ReI3 [P21/m], S substituting for I (site 3 of 6), 1 in 18 | HSE06 | calculated widest band gap in the vicinity of the Fermi level: 0.780 eV | calculated E_gap (HOMO-LUMO): 0.000 eV
alpha-GaN | HSEsol | calculated widest band gap in the vicinity of the Fermi level: 3.321 eV | calculated E_gap (HOMO-LUMO): 3.321 eV [experiment: band gap 3.4 eV (wurtzite, optical)]
monoclinic K11SrNa4Ag8As8 [Cm] | HSE06 | calculated widest band gap in the vicinity of the Fermi level: 1.275 eV | calculated E_gap (HOMO-LUMO): 0.000 eV
rhombohedral RbK2BiI6 [R3] | DD-r2SCANH | calculated widest band gap in the vicinity of the Fermi level: 5.022 eV | calculated E_gap (HOMO-LUMO): 5.022 eV
anatase (TiO2) | DD-PBE0 | calculated widest band gap in the vicinity of the Fermi level: 3.592 eV | calculated E_gap (HOMO-LUMO): 3.592 eV [experiment: band gap 3.2 eV (anatase, bulk)]
rhombohedral Ba3NiO4 [R-3c], S on the O site (next to 6 Ba), site fraction 1/16 | PBEsol (remark: doubtful) | calculated widest band gap in the vicinity of the Fermi level: 0.965 eV
tetragonal Cd2GeSiP4 [I-4] | HSE06 | calculated widest band gap in the vicinity of the Fermi level: 2.088 eV | calculated E_gap (HOMO-LUMO): 2.088 eV
tetragonal Ta2Co2AlSb [I-42d], neutral Al vacancy, 24 atoms per supercell | HSE06 | calculated widest band gap in the vicinity of the Fermi level: 0.478 eV | calculated E_gap (HOMO-LUMO): 0.000 eV
roquesite (CuInS2), Cd on the Cu site, dopant: Cd, 25% | HSE06 | calculated widest band gap in the vicinity of the Fermi level: 0.873 eV | calculated E_gap (HOMO-LUMO): 0.000 eV [experiment: undoped CuInS2 (tetragonal, I-42d): band gap 1.5 eV (direct)]
hexagonal Bi2Ge3O9 [P6_3/m], P on the O site (next to 1 Ge), site fraction 1/18 | TASK | calculated widest band gap in the vicinity of the Fermi level: 2.439 eV | calculated E_gap (HOMO-LUMO): 1.428 eV
rhombohedral KNa2ScBr6 [R3], Ti on the Sc site, site fraction 1/4 | HSE06 | calculated widest band gap in the vicinity of the Fermi level: 2.761 eV | calculated E_gap (HOMO-LUMO): 2.761 eV | net spin magnetization integrated over the cell: 1 μB | largest local magnetic moment (spin contribution): 0.925 μB
rhombohedral Sb2Te3, Y on the Sb site, site fraction 1/14 | CAM-B3LYP | calculated widest band gap in the vicinity of the Fermi level: 2.698 eV | calculated E_gap (HOMO-LUMO): 2.698 eV [experiment: undoped Sb2Te3 (rhombohedral, R-3m): band gap 0.3 eV]
orthorhombic HgZnSSe [P222_1], Al on the Hg site, site fraction 1/8 | HSE06 | calculated widest band gap in the vicinity of the Fermi level: 1.200 eV | calculated E_gap (HOMO-LUMO): 0.000 eV
tetragonal zircon BiVO4 [I41/amd], Li substituting for V, 25% Li | HSE06 | calculated widest band gap in the vicinity of the Fermi level: 1.905 eV | calculated E_gap (HOMO-LUMO): 1.905 eV
In2Al6P5As3 [P3m1], neutral P vacancy (site 1 of 5), 48-atom cell | HSE06 | calculated widest band gap in the vicinity of the Fermi level: 0.298 eV | calculated E_gap (HOMO-LUMO): 0.000 eV | largest local magnetic moment (spin contribution): 0.073 μB
cubic antiperovskite K3OBr | PBE0 | calculated widest band gap in the vicinity of the Fermi level: 2.847 eV | calculated E_gap (HOMO-LUMO): 2.847 eV
triclinic BiTaO4 [P-1], Ni on the Bi site (site 2 of 2), dopant: Ni, 25% | LDA+U | calculated widest band gap in the vicinity of the Fermi level: 1.020 eV | calculated E_gap (HOMO-LUMO): 1.020 eV [experiment: undoped BiTaO4 (P-1): band gap 3.06 eV (powder, UV-vis diffuse reflectance)]
Ag2Cr3TaS8 [R-3m], neutral Cr vacancy, 28-atom cell | HSE06 (remark: doubtful: the moment doesn't fit the electron count, so bands are partly filled on this k-mesh) | calculated widest band gap in the vicinity of the Fermi level: 0.364 eV | calculated E_gap (HOMO-LUMO): 0.000 eV | net spin magnetization integrated over the cell: 12.25 μB | largest local magnetic moment (spin contribution): 3.081 μB
triclinic Ba2Sr2Ge2AsSe7 [P1], widely separated impurity pair | HISS | calculated widest band gap in the vicinity of the Fermi level: 1.120 eV | calculated E_gap (HOMO-LUMO): 1.120 eV
monoclinic Ba2Ta2O7 [C2/m] | PBEsol | calculated widest band gap in the vicinity of the Fermi level: 4.227 eV | calculated E_gap (HOMO-LUMO): 4.227 eV
monoclinic InAl5P2As4 [Pm] | MS2 | calculated widest band gap in the vicinity of the Fermi level: 1.275 eV | calculated E_gap (HOMO-LUMO): 1.275 eV
Cd3ZnSn2O8 [Imm2] | DD-r2SCANH | calculated widest band gap in the vicinity of the Fermi level: 2.903 eV | calculated E_gap (HOMO-LUMO): 2.903 eV
orthorhombic K2Li4AsSb [Pmm2] | HSE06 | calculated widest band gap in the vicinity of the Fermi level: 1.300 eV | calculated E_gap (HOMO-LUMO): 1.300 eV
Sr2ZrO4 [Pbam], S substituting for O (5-fold site), 1 in 16 | AK13 | calculated widest band gap in the vicinity of the Fermi level: 4.381 eV | calculated E_gap (HOMO-LUMO): 4.381 eV